Relaxed structures from a DFT study of Ge on Mo's site in MoTe2 (P63/mmc)

They can include metastable forms and reference structures, such as a clean host or a free molecule. Learned potentials proposed many of the starting structures, and made any amorphous part.

A periodic cell (GeMo17Te36, net moment 2 μB), relaxed in r2SCAN+rVV10:
54
Lattice="10.6266 0 0 5.3133 9.2029 0 0 0 14.1809" pbc="T T T"
Te 1.928 0.844 1.625
Te 10.548 4.322 1.623
Te 5.367 1.012 1.703
Te 8.904 7.192 1.665
Te 12.413 7.218 1.716
Te 3.538 4.09 1.755
Te 7.083 4.062 1.771
Te 5.288 7.161 1.766
Te 9.04 1.126 2.185
Ge 11.436 2.518 3.406
Mo 3.623 1.992 3.52
Mo 5.332 5.12 3.547
Mo 8.792 5.249 3.527
Mo 12.385 5.201 3.519
Mo 7.161 8.051 3.525
Mo 6.952 2.038 3.619
Mo 14.112 8.063 3.621
Mo 10.623 8.191 3.553
Te 1.789 0.893 5.313
Te 3.515 4.077 5.303
Te 7.082 4.106 5.349
Te 10.522 4.173 5.317
Te 8.736 0.948 5.385
Te 5.252 0.999 5.431
Te 5.329 7.134 5.356
Te 12.344 7.122 5.418
Te 8.876 7.176 5.401
Te 3.534 2.045 8.834
Te 7.084 2.042 8.83
Te 10.627 2.046 8.832
Te 5.307 5.109 8.831
Te 8.853 5.109 8.838
Te 12.393 5.106 8.834
Te 7.079 8.18 8.839
Te 10.622 8.18 8.841
Te 14.168 8.182 8.828
Mo 1.771 1.026 10.632
Mo 5.315 1.031 10.626
Mo 8.859 1.025 10.621
Mo 3.542 4.091 10.626
Mo 7.082 4.088 10.626
Mo 10.628 4.091 10.633
Mo 5.31 7.158 10.626
Mo 8.854 7.159 10.628
Mo 12.405 7.16 10.624
Te 3.542 2.046 12.422
Te 7.089 2.039 12.423
Te 10.62 2.041 12.427
Te 5.31 5.109 12.423
Te 8.845 5.109 12.416
Te 12.4 5.113 12.42
Te 7.076 8.175 12.417
Te 10.628 8.18 12.413
Te 14.167 8.187 12.422

A periodic cell (GeMo17Te36, charge +2), relaxed in r2SCAN+rVV10:
54
Lattice="10.6266 0 0 5.3133 9.2029 0 0 0 14.1809" pbc="T T T"
Te 8.887 7.181 1.627
Te 1.853 0.842 1.711
Te 5.282 0.998 1.662
Te 7.07 4.083 1.723
Te 10.51 4.268 1.706
Te 5.302 7.137 1.714
Te 12.356 7.156 1.676
Te 3.549 4.098 1.773
Te 8.894 1.04 2.098
Mo 3.628 1.995 3.543
Ge 11.53 2.577 3.532
Mo 5.378 5.148 3.547
Mo 12.391 5.21 3.542
Mo 8.712 5.298 3.548
Mo 7.166 7.961 3.539
Mo 10.599 8.179 3.545
Mo 6.874 2.08 3.554
Mo 14.11 7.973 3.554
Te 8.878 1.029 5.03
Te 3.545 4.095 5.314
Te 1.844 0.845 5.364
Te 5.27 0.995 5.43
Te 7.07 4.087 5.375
Te 10.509 4.249 5.372
Te 5.308 7.135 5.38
Te 12.349 7.145 5.419
Te 8.881 7.185 5.46
Te 3.522 2.04 8.836
Te 7.075 2.03 8.832
Te 10.603 2.033 8.828
Te 5.292 5.1 8.835
Te 8.834 5.1 8.843
Te 12.382 5.099 8.835
Te 7.06 8.17 8.845
Te 10.611 8.173 8.849
Te 14.152 8.18 8.828
Mo 1.751 1.023 10.628
Mo 5.303 1.026 10.627
Mo 8.844 1.017 10.628
Mo 3.528 4.083 10.628
Mo 7.068 4.077 10.628
Mo 10.616 4.077 10.628
Mo 12.393 7.15 10.628
Mo 5.294 7.151 10.627
Mo 8.839 7.151 10.628
Te 3.523 2.038 12.422
Te 7.075 2.03 12.427
Te 10.604 2.032 12.428
Te 5.294 5.1 12.421
Te 8.834 5.098 12.413
Te 12.383 5.1 12.421
Te 7.063 8.168 12.414
Te 10.614 8.171 12.409
Te 14.153 8.177 12.423

A periodic cell (GeMo17Te36, charge -2), relaxed in r2SCAN+rVV10:
54
Lattice="10.6266 0 0 5.3133 9.2029 0 0 0 14.1809" pbc="T T T"
Te 1.942 0.852 1.585
Te 10.56 4.329 1.587
Te 5.394 1.022 1.715
Te 3.518 4.078 1.739
Te 8.907 7.192 1.703
Te 12.433 7.234 1.731
Te 7.082 4.062 1.79
Te 5.283 7.165 1.79
Te 9.084 1.154 2.236
Ge 11.355 2.468 3.353
Mo 3.614 1.982 3.504
Mo 5.298 5.1 3.543
Mo 8.831 5.216 3.516
Mo 12.365 5.192 3.503
Mo 7.155 8.098 3.514
Mo 6.975 2.037 3.636
Mo 14.115 8.091 3.644
Mo 10.641 8.201 3.555
Te 1.769 0.907 5.286
Te 3.489 4.063 5.293
Te 7.084 4.119 5.334
Te 10.52 4.138 5.293
Te 5.339 7.133 5.34
Te 5.265 1.01 5.425
Te 12.353 7.12 5.41
Te 8.881 7.176 5.353
Te 8.675 0.914 5.562
Te 3.535 2.045 8.828
Te 7.082 2.048 8.819
Te 10.631 2.048 8.834
Te 5.312 5.111 8.831
Te 8.856 5.112 8.833
Te 12.392 5.107 8.829
Te 7.083 8.177 8.834
Te 10.62 8.181 8.838
Te 14.171 8.178 8.812
Mo 1.779 1.02 10.632
Mo 5.316 1.037 10.626
Mo 8.851 1.021 10.611
Mo 3.541 4.09 10.624
Mo 7.087 4.086 10.629
Mo 10.628 4.1 10.635
Mo 5.31 7.162 10.63
Mo 8.853 7.157 10.633
Mo 12.41 7.162 10.621
Te 3.543 2.047 12.424
Te 7.094 2.039 12.427
Te 10.618 2.04 12.422
Te 5.311 5.111 12.425
Te 8.846 5.11 12.425
Te 12.404 5.117 12.421
Te 7.078 8.174 12.426
Te 10.632 8.182 12.415
Te 14.167 8.191 12.424

A periodic cell (GeMo17Te36, charge -2, net moment 2 μB), relaxed in r2SCAN+rVV10:
54
Lattice="10.6266 0 0 5.3133 9.2029 0 0 0 14.1809" pbc="T T T"
Te 5.341 1.002 1.632
Te 1.86 0.95 1.738
Te 10.616 4.226 1.732
Te 8.895 7.2 1.701
Te 12.397 7.213 1.657
Te 8.788 0.981 1.764
Te 3.469 4.05 1.818
Te 7.096 4.087 1.78
Te 5.316 7.139 1.768
Mo 3.705 1.909 3.542
Mo 6.937 1.995 3.539
Ge 10.676 2.099 3.541
Mo 5.296 5.091 3.542
Mo 8.846 5.243 3.542
Mo 12.356 5.315 3.542
Mo 7.149 8.097 3.54
Mo 14.1 8.079 3.545
Mo 10.681 8.235 3.542
Te 1.863 0.949 5.341
Te 8.788 0.98 5.321
Te 3.469 4.049 5.266
Te 7.097 4.086 5.301
Te 5.317 7.138 5.318
Te 10.614 4.223 5.355
Te 8.896 7.198 5.382
Te 12.395 7.21 5.428
Te 5.345 1.001 5.45
Te 3.539 2.043 8.834
Te 7.088 2.045 8.835
Te 10.626 2.047 8.838
Te 5.309 5.108 8.832
Te 8.851 5.111 8.832
Te 12.395 5.109 8.832
Te 7.078 8.176 8.831
Te 10.624 8.182 8.849
Te 14.173 8.185 8.83
Mo 1.778 1.018 10.63
Mo 5.316 1.036 10.636
Mo 8.856 1.023 10.632
Mo 3.54 4.089 10.632
Mo 7.086 4.091 10.632
Mo 10.626 4.102 10.634
Mo 5.314 7.158 10.633
Mo 8.847 7.156 10.632
Mo 12.41 7.157 10.629
Te 3.536 2.043 12.433
Te 7.091 2.045 12.434
Te 10.627 2.045 12.427
Te 5.309 5.108 12.432
Te 8.849 5.111 12.432
Te 12.397 5.112 12.43
Te 7.08 8.178 12.433
Te 10.627 8.176 12.416
Te 14.172 8.182 12.429

A periodic cell (GeMo17Te36, charge -1, net moment 1 μB), relaxed in r2SCAN+rVV10:
54
Lattice="10.6266 0 0 5.3133 9.2029 0 0 0 14.1809" pbc="T T T"
Te 1.956 0.846 1.585
Te 10.566 4.345 1.585
Te 5.394 1.019 1.727
Te 3.543 4.091 1.736
Te 8.912 7.196 1.653
Te 12.434 7.236 1.741
Te 7.093 4.052 1.791
Te 5.282 7.174 1.788
Te 9.085 1.152 2.203
Ge 11.369 2.477 3.335
Mo 3.619 2.006 3.504
Mo 5.321 5.113 3.549
Mo 12.394 5.187 3.502
Mo 8.809 5.261 3.517
Mo 7.18 8.053 3.514
Mo 6.987 2.026 3.643
Mo 10.617 8.187 3.556
Mo 14.118 8.103 3.65
Te 1.769 0.909 5.276
Te 3.508 4.072 5.298
Te 7.095 4.111 5.344
Te 10.526 4.142 5.284
Te 5.252 1.007 5.418
Te 5.34 7.142 5.352
Te 12.35 7.112 5.406
Te 8.879 7.176 5.4
Te 8.701 0.928 5.532
Te 3.54 2.049 8.832
Te 7.085 2.053 8.826
Te 10.636 2.051 8.832
Te 5.316 5.114 8.832
Te 8.862 5.114 8.838
Te 12.399 5.11 8.833
Te 7.088 8.184 8.839
Te 10.627 8.185 8.839
Te 14.176 8.18 8.822
Mo 1.781 1.029 10.634
Mo 5.321 1.037 10.627
Mo 8.862 1.028 10.614
Mo 3.55 4.096 10.627
Mo 7.089 4.093 10.63
Mo 10.635 4.097 10.635
Mo 5.317 7.162 10.63
Mo 8.862 7.163 10.632
Mo 12.412 7.166 10.624
Te 7.098 2.042 12.425
Te 10.624 2.044 12.425
Te 3.55 2.051 12.423
Te 5.317 5.114 12.428
Te 8.852 5.112 12.419
Te 12.408 5.12 12.42
Te 7.083 8.178 12.42
Te 10.637 8.185 12.416
Te 14.172 8.193 12.423

A periodic cell (GeMo17Te36, charge +1, net moment 1 μB), relaxed in r2SCAN+rVV10:
54
Lattice="10.6266 0 0 5.3133 9.2029 0 0 0 14.1809" pbc="T T T"
Te 1.84 0.859 1.704
Te 5.292 0.996 1.65
Te 7.061 4.091 1.738
Te 10.518 4.244 1.7
Te 5.303 7.127 1.731
Te 8.889 7.184 1.69
Te 12.358 7.162 1.662
Te 3.522 4.083 1.778
Te 8.903 1.044 2.109
Mo 3.63 1.965 3.543
Mo 6.867 2.076 3.549
Ge 11.548 2.586 3.539
Mo 5.341 5.125 3.545
Mo 8.775 5.233 3.547
Mo 12.364 5.226 3.544
Mo 7.139 8.046 3.543
Mo 14.099 7.971 3.548
Mo 10.642 8.202 3.545
Te 8.892 1.041 4.998
Te 3.52 4.082 5.309
Te 1.837 0.859 5.378
Te 5.284 0.995 5.44
Te 7.061 4.093 5.355
Te 10.52 4.236 5.387
Te 5.305 7.125 5.36
Te 8.887 7.183 5.399
Te 12.357 7.159 5.429
Te 3.522 2.038 8.837
Te 7.075 2.03 8.832
Te 10.603 2.032 8.83
Te 5.293 5.099 8.834
Te 8.834 5.101 8.841
Te 12.381 5.099 8.835
Te 7.061 8.168 8.841
Te 10.611 8.173 8.846
Te 14.153 8.178 8.829
Mo 1.752 1.019 10.629
Mo 5.302 1.024 10.629
Mo 8.843 1.016 10.629
Mo 3.527 4.083 10.629
Mo 7.068 4.078 10.629
Mo 10.613 4.079 10.629
Mo 5.294 7.15 10.628
Mo 8.84 7.151 10.629
Mo 12.392 7.151 10.628
Te 3.522 2.037 12.422
Te 7.075 2.031 12.427
Te 10.604 2.032 12.428
Te 5.293 5.1 12.424
Te 8.834 5.1 12.417
Te 12.382 5.1 12.421
Te 7.063 8.168 12.417
Te 10.613 8.171 12.412
Te 14.153 8.177 12.425

A periodic cell (GeMo17Te36, charge +1, net moment 3 μB), relaxed in r2SCAN+rVV10:
54
Lattice="10.6266 0 0 5.3133 9.2029 0 0 0 14.1809" pbc="T T T"
Te 1.93 0.843 1.632
Te 10.554 4.325 1.632
Te 5.376 1.008 1.685
Te 8.915 7.2 1.664
Te 12.415 7.23 1.69
Te 3.514 4.076 1.753
Te 7.072 4.065 1.78
Te 5.28 7.152 1.779
Te 8.996 1.106 2.163
Ge 11.272 2.424 3.378
Mo 3.642 1.978 3.52
Mo 12.39 5.234 3.519
Mo 8.793 5.25 3.527
Mo 7.159 8.057 3.526
Mo 6.923 2.028 3.626
Mo 5.287 5.093 3.554
Mo 14.08 8.048 3.63
Mo 10.653 8.204 3.556
Te 1.781 0.896 5.299
Te 3.482 4.058 5.304
Te 10.523 4.166 5.298
Te 8.701 0.933 5.412
Te 7.073 4.112 5.351
Te 5.325 7.127 5.356
Te 12.339 7.125 5.449
Te 8.885 7.18 5.405
Te 5.253 0.993 5.455
Te 3.521 2.038 8.828
Te 7.075 2.038 8.824
Te 10.616 2.04 8.826
Te 5.295 5.102 8.823
Te 8.844 5.103 8.832
Te 12.381 5.099 8.829
Te 7.069 8.174 8.833
Te 10.613 8.174 8.838
Te 14.16 8.176 8.822
Mo 1.759 1.02 10.626
Mo 5.306 1.026 10.617
Mo 8.849 1.02 10.615
Mo 3.533 4.086 10.618
Mo 7.071 4.084 10.618
Mo 10.617 4.084 10.627
Mo 5.3 7.151 10.618
Mo 8.844 7.153 10.621
Mo 12.396 7.154 10.617
Te 3.532 2.041 12.414
Te 7.08 2.036 12.415
Te 10.609 2.035 12.422
Te 5.298 5.103 12.416
Te 8.835 5.104 12.41
Te 12.39 5.108 12.412
Te 7.067 8.168 12.412
Te 10.62 8.176 12.405
Te 14.159 8.18 12.415

A periodic cell (GeMo17Te36, charge +1, net moment 1 μB), relaxed in r2SCAN+rVV10:
54
Lattice="10.6266 0 0 5.3133 9.2029 0 0 0 14.1809" pbc="T T T"
Te 1.937 0.824 1.639
Te 10.534 4.338 1.64
Te 8.904 7.191 1.613
Te 5.361 1.01 1.714
Te 12.408 7.212 1.725
Te 3.562 4.103 1.76
Te 7.09 4.057 1.757
Te 5.289 7.17 1.753
Te 9.026 1.118 2.179
Ge 11.438 2.517 3.407
Mo 3.627 2.007 3.523
Mo 12.402 5.198 3.521
Mo 8.726 5.307 3.535
Mo 7.182 7.969 3.53
Mo 6.951 2.047 3.625
Mo 5.373 5.144 3.554
Mo 14.118 8.058 3.626
Mo 10.592 8.172 3.558
Te 1.796 0.877 5.304
Te 3.538 4.09 5.304
Te 10.511 4.186 5.306
Te 8.729 0.944 5.398
Te 5.246 0.998 5.429
Te 7.087 4.102 5.376
Te 5.329 7.144 5.38
Te 12.341 7.116 5.416
Te 8.873 7.177 5.461
Te 3.533 2.046 8.828
Te 7.085 2.042 8.826
Te 10.627 2.046 8.826
Te 5.306 5.109 8.828
Te 8.854 5.108 8.836
Te 12.394 5.105 8.829
Te 7.077 8.181 8.838
Te 10.623 8.18 8.84
Te 14.167 8.182 8.824
Mo 1.77 1.029 10.627
Mo 5.315 1.033 10.62
Mo 8.86 1.026 10.617
Mo 3.542 4.091 10.622
Mo 7.082 4.088 10.621
Mo 10.63 4.09 10.628
Mo 5.309 7.158 10.622
Mo 8.853 7.159 10.624
Mo 12.405 7.158 10.62
Te 3.542 2.046 12.418
Te 7.089 2.039 12.418
Te 10.62 2.041 12.424
Te 5.309 5.109 12.418
Te 8.846 5.107 12.41
Te 12.4 5.112 12.417
Te 7.076 8.176 12.411
Te 10.629 8.181 12.406
Te 14.166 8.186 12.417

A periodic cell (GeMo37Te76, net moment 2 μB), relaxed in r2SCAN+rVV10:
114
Lattice="-12.3977 -9.2029 0 -14.1688 6.1353 0 -7.0844 0 -14.1809" pbc="T T T"
Te -15.914 -5.095 -12.466
Te -19.548 -4.881 -12.527
Te -31.668 -2.224 -12.543
Te -28.261 -2.052 -12.463
Te -17.691 -2.001 -12.474
Te -21.274 -1.938 -12.466
Te -17.623 4.029 -12.492
Te -26.535 -5.122 -12.412
Te -23.025 -5.121 -12.412
Te -24.766 -2.03 -12.43
Te -14.153 -2.035 -12.409
Te -10.65 -2.023 -12.447
Te -26.552 1.03 -12.433
Te -19.473 1.049 -12.419
Te -15.915 1.01 -12.438
Te -12.385 1.018 -12.429
Te -23.036 1.077 -12.426
Te -21.274 4.125 -12.406
Te -8.703 1.108 -12.007
Ge -18.603 -6.679 -10.772
Mo -15.818 -7.16 -10.669
Mo -17.666 -4.005 -10.666
Mo -19.357 4.96 -10.652
Mo -28.329 -4.089 -10.639
Mo -24.775 -4.069 -10.627
Mo -14.16 -4.1 -10.64
Mo -21.323 -3.94 -10.65
Mo -8.946 -1.133 -10.566
Mo -26.538 -1.022 -10.635
Mo -23.016 -0.958 -10.63
Mo -19.464 -1.018 -10.641
Mo -15.952 -1.021 -10.631
Mo -12.383 -1.008 -10.605
Mo -17.667 2.049 -10.635
Mo -14.166 2.015 -10.622
Mo -24.817 2.079 -10.621
Mo -21.252 2.07 -10.626
Mo -10.755 2.072 -10.555
Te -17.62 -8.31 -8.876
Te -15.939 -5.114 -8.853
Te -19.564 -5.021 -8.889
Te -19.465 1.034 -8.85
Te -23.025 -5.063 -8.816
Te -12.402 -5.117 -8.831
Te -14.179 -2.057 -8.84
Te -28.301 -2.042 -8.831
Te -24.774 -2.022 -8.832
Te -21.258 -1.959 -8.815
Te -17.707 -2.04 -8.817
Te -15.936 1.006 -8.822
Te -12.457 1.009 -8.758
Te -8.967 0.971 -8.826
Te -23.03 1.067 -8.826
Te -17.635 4.048 -8.793
Te -21.227 4.102 -8.831
Te -14.152 4.095 -8.849
Te -10.691 -2.077 -8.746
Te -19.474 -7.157 -5.347
Te -15.937 -7.155 -5.343
Te -12.393 -7.154 -5.335
Te -24.799 -4.086 -5.337
Te -21.25 -4.085 -5.346
Te -17.708 -4.093 -5.344
Te -14.169 -4.09 -5.335
Te -10.629 -4.092 -5.338
Te -23.026 -1.021 -5.338
Te -19.479 -1.02 -5.342
Te -15.939 -1.021 -5.339
Te -12.402 -1.024 -5.34
Te -8.852 -1.019 -5.348
Te -5.305 -1.019 -5.341
Te -21.25 2.044 -5.345
Te -17.709 2.048 -5.338
Te -10.62 2.046 -5.349
Te -14.173 2.053 -5.338
Te -15.936 5.115 -5.337
Mo -23.02 -5.111 -3.551
Mo -7.08 -2.044 -3.551
Mo -12.397 1.027 -3.551
Mo -8.849 1.024 -3.552
Mo -14.166 -8.176 -3.544
Mo -19.479 -5.111 -3.549
Mo -15.941 -5.115 -3.541
Mo -12.397 -5.111 -3.536
Mo -8.852 -5.109 -3.546
Mo -24.793 -2.042 -3.537
Mo -21.25 -2.042 -3.546
Mo -17.709 -2.047 -3.546
Mo -14.17 -2.042 -3.542
Mo -10.624 -2.041 -3.55
Mo -19.48 1.025 -3.546
Mo -15.94 1.025 -3.543
Mo -5.306 1.026 -3.544
Mo -17.706 4.095 -3.54
Mo -14.171 4.094 -3.537
Te -21.249 -4.09 -1.753
Te -7.08 -4.086 -1.751
Te -19.478 -1.021 -1.751
Te -12.394 -1.018 -1.752
Te -8.85 -1.02 -1.757
Te -10.622 2.043 -1.759
Te -7.08 2.047 -1.751
Te -15.933 -7.16 -1.74
Te -12.398 -7.158 -1.739
Te -24.79 -4.095 -1.749
Te -17.712 -4.092 -1.747
Te -14.173 -4.087 -1.745
Te -10.62 -4.085 -1.75
Te -23.017 -1.016 -1.748
Te -15.943 -1.02 -1.748
Te -5.313 -1.021 -1.75
Te -17.71 2.048 -1.748
Te -14.166 2.045 -1.746
Te -15.939 5.124 -1.738

A periodic cell (GeMo37Te76, charge +2), relaxed in r2SCAN+rVV10:
114
Lattice="-12.3977 -9.2029 0 -14.1688 6.1353 0 -7.0844 0 -14.1809" pbc="T T T"
Te -17.559 -8.344 -12.451
Te -23.049 -5.085 -12.461
Te -15.907 -5.089 -12.461
Te -10.679 -2.064 -12.514
Te -28.282 -2.042 -12.461
Te -21.264 -1.97 -12.46
Te -17.689 -2.015 -12.476
Te -15.942 1.019 -12.452
Te -12.449 1.012 -12.488
Te -17.649 4.045 -12.483
Te -21.252 4.079 -12.464
Te -26.561 -5.113 -12.399
Te -19.554 -4.945 -12.444
Te -24.778 -2.03 -12.438
Te -14.159 -2.032 -12.4
Te -26.555 1.025 -12.431
Te -19.477 1.03 -12.397
Te -23.037 1.051 -12.43
Te -8.812 1.042 -12.022
Mo -15.79 -7.136 -10.632
Ge -18.447 -6.583 -10.638
Mo -28.363 -4.074 -10.631
Mo -24.767 -4.065 -10.632
Mo -14.155 -4.102 -10.632
Mo -21.361 -3.96 -10.633
Mo -17.63 -3.984 -10.633
Mo -8.95 -1.283 -10.626
Mo -19.457 -1.055 -10.632
Mo -26.538 -1.029 -10.632
Mo -23.017 -0.985 -10.631
Mo -15.964 -1 -10.633
Mo -12.339 -0.991 -10.629
Mo -14.179 1.997 -10.631
Mo -24.802 2.099 -10.632
Mo -21.277 2.086 -10.63
Mo -17.669 2.066 -10.632
Mo -10.865 2.122 -10.627
Mo -19.407 4.919 -10.631
Te -8.824 1.037 -9.216
Te -14.161 -2.033 -8.863
Te -19.476 1.027 -8.865
Te -14.163 4.091 -8.864
Te -17.566 -8.342 -8.819
Te -23.049 -5.079 -8.801
Te -15.907 -5.09 -8.806
Te -12.386 -5.111 -8.833
Te -19.554 -4.952 -8.824
Te -28.282 -2.039 -8.801
Te -24.777 -2.031 -8.825
Te -21.262 -1.972 -8.805
Te -17.688 -2.018 -8.789
Te -23.038 1.049 -8.831
Te -15.942 1.018 -8.814
Te -12.452 1.014 -8.769
Te -17.648 4.045 -8.778
Te -21.249 4.078 -8.795
Te -10.683 -2.069 -8.743
Te -10.615 2.04 -5.35
Te -19.482 -7.162 -5.348
Te -15.936 -7.153 -5.336
Te -12.396 -7.157 -5.33
Te -24.807 -4.087 -5.331
Te -21.257 -4.085 -5.343
Te -17.705 -4.091 -5.341
Te -14.168 -4.092 -5.33
Te -10.631 -4.099 -5.332
Te -23.032 -1.024 -5.331
Te -19.484 -1.021 -5.339
Te -15.94 -1.022 -5.338
Te -12.402 -1.026 -5.339
Te -8.858 -1.012 -5.349
Te -5.309 -1.025 -5.334
Te -21.256 2.038 -5.341
Te -17.713 2.046 -5.335
Te -14.175 2.055 -5.336
Te -15.94 5.112 -5.333
Mo -23.024 -5.117 -3.552
Mo -19.482 -5.114 -3.554
Mo -10.623 -2.042 -3.55
Mo -7.091 -2.046 -3.552
Mo -12.396 1.026 -3.554
Mo -14.169 -8.179 -3.542
Mo -15.941 -5.113 -3.535
Mo -12.399 -5.115 -3.529
Mo -8.856 -5.113 -3.539
Mo -24.799 -2.043 -3.529
Mo -21.256 -2.043 -3.542
Mo -17.712 -2.045 -3.545
Mo -14.171 -2.043 -3.54
Mo -19.483 1.024 -3.543
Mo -15.941 1.022 -3.542
Mo -8.852 1.023 -3.544
Mo -5.313 1.027 -3.544
Mo -17.708 4.09 -3.535
Mo -14.176 4.091 -3.531
Te -21.252 -4.095 -1.755
Te -12.394 -1.019 -1.753
Te -8.854 -1.023 -1.753
Te -5.321 -1.023 -1.755
Te -10.627 2.041 -1.755
Te -7.085 2.051 -1.752
Te -15.936 -7.162 -1.742
Te -12.405 -7.161 -1.732
Te -24.79 -4.099 -1.748
Te -17.72 -4.09 -1.749
Te -14.172 -4.086 -1.741
Te -10.623 -4.085 -1.745
Te -7.084 -4.086 -1.748
Te -23.022 -1.02 -1.739
Te -19.482 -1.022 -1.748
Te -15.944 -1.022 -1.745
Te -17.711 2.039 -1.746
Te -14.165 2.038 -1.746
Te -15.943 5.124 -1.736

A periodic cell (GeMo37Te76, charge -2), relaxed in r2SCAN+rVV10:
114
Lattice="-12.3977 -9.2029 0 -14.1688 6.1353 0 -7.0844 0 -14.1809" pbc="T T T"
Te -19.56 -4.834 -12.586
Te -31.677 -2.245 -12.587
Te -15.945 -5.119 -12.47
Te -28.274 -2.071 -12.465
Te -17.701 -1.99 -12.471
Te -21.287 -1.918 -12.468
Te -17.62 4.008 -12.473
Te -23.011 -5.151 -12.39
Te -26.525 -5.139 -12.422
Te -14.159 -2.051 -12.422
Te -24.774 -2.04 -12.429
Te -10.637 -2.014 -12.414
Te -26.572 1.019 -12.441
Te -15.907 0.995 -12.442
Te -12.375 1.006 -12.414
Te -23.05 1.078 -12.424
Te -19.479 1.057 -12.426
Te -21.288 4.122 -12.397
Te -21.028 -8.053 -11.967
Ge -18.744 -6.726 -10.84
Mo -15.859 -7.194 -10.693
Mo -14.18 -4.108 -10.652
Mo -17.7 -4.01 -10.691
Mo -21.307 -3.919 -10.664
Mo -19.371 4.979 -10.668
Mo -28.306 -4.11 -10.647
Mo -24.778 -4.08 -10.63
Mo -26.553 -1.032 -10.642
Mo -23.032 -0.956 -10.633
Mo -19.477 -0.994 -10.648
Mo -15.942 -1.033 -10.637
Mo -12.405 -1.023 -10.601
Mo -17.657 2.017 -10.639
Mo -14.164 2.007 -10.626
Mo -24.842 2.064 -10.627
Mo -21.256 2.064 -10.63
Mo -8.919 -1.098 -10.546
Mo -10.722 2.027 -10.543
Te -17.702 -8.305 -8.922
Te -15.981 -5.142 -8.886
Te -19.584 -5.034 -8.915
Te -28.331 -2.058 -8.85
Te -19.469 1.038 -8.852
Te -23.003 -5.08 -8.839
Te -12.426 -5.126 -8.841
Te -14.19 -2.079 -8.84
Te -10.684 -2.073 -8.769
Te -24.789 -2.029 -8.841
Te -21.267 -1.951 -8.827
Te -17.724 -2.048 -8.841
Te -15.928 0.991 -8.828
Te -12.445 0.996 -8.768
Te -23.046 1.069 -8.834
Te -17.641 4.038 -8.829
Te -21.22 4.096 -8.839
Te -14.144 4.078 -8.846
Te -9.023 0.926 -8.641
Te -19.474 -7.157 -5.358
Te -15.939 -7.157 -5.355
Te -21.251 -4.084 -5.354
Te -17.709 -4.092 -5.356
Te -19.477 -1.018 -5.351
Te -12.397 -1.023 -5.351
Te -8.846 -1.03 -5.359
Te -21.247 2.047 -5.353
Te -10.625 2.054 -5.36
Te -12.391 -7.154 -5.345
Te -24.793 -4.087 -5.348
Te -14.168 -4.089 -5.347
Te -10.626 -4.091 -5.348
Te -23.023 -1.021 -5.348
Te -15.936 -1.019 -5.349
Te -5.305 -1.02 -5.349
Te -17.707 2.051 -5.346
Te -14.17 2.053 -5.346
Te -15.936 5.117 -5.347
Mo -14.166 -8.175 -3.552
Mo -19.479 -5.11 -3.556
Mo -15.941 -5.115 -3.552
Mo -8.85 -5.109 -3.555
Mo -21.248 -2.041 -3.553
Mo -17.708 -2.047 -3.554
Mo -10.622 -2.043 -3.555
Mo -19.478 1.025 -3.55
Mo -12.396 1.027 -3.557
Mo -8.854 1.019 -3.567
Mo -23.021 -5.108 -3.548
Mo -12.397 -5.109 -3.545
Mo -24.792 -2.044 -3.545
Mo -14.17 -2.042 -3.549
Mo -7.077 -2.046 -3.548
Mo -15.939 1.026 -3.549
Mo -5.305 1.024 -3.55
Mo -17.705 4.096 -3.545
Mo -14.17 4.096 -3.546
Te -24.791 -4.093 -1.75
Te -21.245 -4.088 -1.754
Te -17.709 -4.091 -1.753
Te -14.173 -4.086 -1.752
Te -10.617 -4.085 -1.755
Te -7.079 -4.089 -1.751
Te -23.016 -1.016 -1.756
Te -19.475 -1.02 -1.755
Te -15.94 -1.018 -1.753
Te -12.392 -1.017 -1.757
Te -8.85 -1.018 -1.759
Te -14.164 2.048 -1.751
Te -10.618 2.041 -1.762
Te -7.083 2.045 -1.761
Te -17.707 2.05 -1.75
Te -15.93 -7.157 -1.745
Te -12.395 -7.155 -1.746
Te -5.308 -1.019 -1.749
Te -15.936 5.127 -1.742
